FeAsS (space group P21/c), at 1.5 GPa; PBEsol (remark: without LO-TO splitting); ω_max(Γ) 477 cm⁻¹
Sr₂TiO₃F₂ (space group P4/nmm); r2SCAN; average volume per atom 14.0 Å3/atom
CsLi₂F₃ (space group I4/mmm); r2SCAN; density 4.199 g/cc; ⟨dNN⟩ 2.128 Å; unit-cell parameter a 4.009 Å; c-axis lattice parameter 10.03 Å; average Cs-site bond length (22 nearest neighbors) 3.209 Å
KAgZrF₆ (space group P312); HSE12+SOC; me* 0.73 m_e
KHBr₂ (space group I4/mcm); PBEsol; C13 6.63 GPa; C33 16.97 GPa; C44 5.20 GPa; Voigt-Reuss-Hill Poisson ratio ν_VRH 0.269; polycrystalline longitudinal sound velocity 2.716 km s⁻¹; transverse sound velocity vt of the polycrystalline aggregate 1.528 km s⁻¹
PbCd₅Se₆ (space group R3); PBEsol; theoretical Eg (direct) 1.117 eV
CsCl-type CsI (space group Pm-3m), at 2 GPa; SCAN; average volume per atom 43.3 Å3/atom [experiment: CsI (Pm-3m) at ambient pressure: volume = 47.62 Å³/atom (diffraction)]
ScCuO₂ (space group C2/m); r2SCAN; average volume per atom 12.8 Å3/atom [experiment: ScCuO2 (P63/mmc): volume = 12.78 Å³/atom (11 K, diffraction)]